Simulation summary

EuAuAs2 [Cmce] / PBE+U / magnetic moment 0.00 μB/atom
Hf₂N₄RuW [Pmmm] / PET-OMat-S (machine-learned potential) / lowest q = 0 optical phonon frequency ν_opt (minus sign if imaginary) -133.9 cm⁻¹
AlInN₂Ti₄ [P6̄m2] / PBEsol / theoretical bandgap energy 0.00 eV
B8N7P [Pm], +0.8% uniaxial strain along [010] / GFN1-xTB (tight binding) / atomic volume 6.7 Å³/atom
RuGa [Pm-3m], on the lattice of RuSi / r2SCAN / N(E) within ~0.2 eV of E_F 0.760 states/eV per atom / mean Fermi speed 5.428 10⁵ m/s / Voigt–Reuss–Hill shear modulus 144.4 GPa / isotropic Young's modulus in the Voigt–Reuss–Hill (VRH) scheme 379.4 GPa / single-crystal elastic constant C11 480.3 GPa / single-crystal elastic constant C12 269.9 GPa
MnPtSb [P-43m] / PET-OMat-S (machine-learned potential) / atomic volume 20.7 Å³/atom [measured: MnPtSb (F-43m): volume = 19.86 Å³/atom (diffraction)]
Ge₄N₄OS [Cm], -2% uniaxial strain along [010] / LDA / unit-cell edge length a 5.737 Å / lattice parameter b 9.645 Å / c-axis length 5.084 Å / mass per unit volume 4.659 g/cm³ / average nearest-neighbor distance 1.833 Å / shortest center-to-vertex distance in the O coordination polyhedron 1.751 Å
CdMn₄P₄S [I4/mmm] / PW91 / N(E) within ~0.2 eV of E_F 0.587 states/eV per atom / spin polarization near the Fermi level -38.57 % / max. atomic spin moment m_s 3.054 μ_B
HfO₈Si₂Zr [I4̄], +2% uniaxial strain along [001] / PBE / theoretical bandgap energy 4.37 eV
CdMnTe2 [P3m1], on the lattice of CdZnTe2 / PBEsol / max. atomic spin moment m_s 4.781 μ_B
GeO₆Si₂ [C2] / PBE / m_e* 0.55 m_e
FeNi [P6̄m2], -0.8% uniaxial strain along [1-100] / PBEsol (remark: doubtful) / N(E) within ~0.2 eV of E_F 0.872 states/eV per atom
Al₂LaO₆Sc [Imm2] / PBE / theoretical bandgap energy 3.75 eV
AuCs₂F₄ [I4/mmm] / PBEsol / atomic volume 21.6 Å³/atom
AlInN₃Y [P3̄m1], P-3m1 order with 33% unlike pairs / PET-OMAD-S (machine-learned potential) / bulk modulus B_0 184 GPa
CdO₄Zn₃ [R3m], -0.75% biaxial strain in the (0001) plane / PBEsol / atomic volume 12.7 Å³/atom
CdMg₂Se₄Zn [C2/m] / SevenNet-l3i5 (machine-learned potential) / E_form -0.80 eV/atom
BaO₆SnSrTi [Pmmm], at 2.5 GPa / GLLB-SC / m_e* 0.45 m_e
anti-litharge copper monoiodide / r2SCAN+rVV10 / theoretical bandgap energy 2.00 eV [measured: CuI (cubic (Td)): band gap = 3.12 eV (single crystal, direct)]
β-indium(II) selenide [P6₃/mmc] / PBEsol+D3(BJ) / E_form -0.44 eV/atom [measured: InSe (phase not stated): formation enthalpy = -120 kJ/mol, or -0.622 eV/atom]
gallium mononitride, +0.8% biaxial strain in the (10-10) plane / PBE (remark: without LO-TO splitting) / maximum zone-center phonon frequency (no LO-TO splitting) 642 cm⁻¹ [measured: unstrained GaN (P63mc): highest zone-centre phonon = 692 cm⁻¹ (300 K, inelastic x-ray scattering)]
hcp Re [P63/mmc] / AM05 / N(E) within ~0.2 eV of E_F 0.838 states/eV per atom / mean Fermi speed 5.575 10⁵ m/s
GeO₄Si [Cmmm], -1.6% uniaxial strain along [100] / revPBE+D3(BJ) / m_e* 0.35 m_e
Hf3SiNb2N6 [P-3m1] / PBEsol / unit-cell edge length a 3.063 Å / c-axis length 15.55 Å / mass per unit volume 10.95 g/cm³ / average nearest-neighbor distance 2.139 Å / shortest center-to-vertex distance in the Si coordination polyhedron 2.031 Å / maximum first-shell Si–neighbour separation r_max 2.031 Å
Lu3Co2Si3 [Cmcm] / PBE / unit-cell edge length a 4.051 Å / lattice parameter b 10.14 Å / c-axis length 13.32 Å
cobaltous chloride, two-dimensional crystal / MACE-MPA-0 (machine-learned potential) / lowest q = 0 optical phonon frequency ν_opt (minus sign if imaginary) 144.7 cm⁻¹
Ni9Al3C [P4/mmm] / vdW-DF-cx (remark: doubtful: it includes the strain energy of another functional's geometry) / E_form -0.37 eV/atom
Cl₆CoCr, two-dimensional crystal, +2% uniaxial strain along a shortest lattice vector / PBEsol / average nearest-neighbor distance 2.243 Å / thickness excluding van der Waals radii 2.575 Å / shortest center-to-vertex distance in the Cl coordination polyhedron 2.230 Å / maximum first-shell Cl–neighbour separation r_max 2.325 Å / in-plane lateral strain -0.500 %
O₈TiV₂W [P2/m], at 8 GPa / PET-OMat-S (machine-learned potential) (remark: doubtful: it relaxed to a cell whose proportions differ from the given one's by over 8%) / atomic volume 10.6 Å³/atom
CdAgPO4 [Cmcm] / PBEsol / m_e* 0.35 m_e
GePb₄ [R3̄m] / MACE-MPA-0 (machine-learned potential) / E_form 0.29 eV/atom
CGe₃ [P3̄m1] / PW91 / N(E) within ~0.2 eV of E_F 0.100 states/eV per atom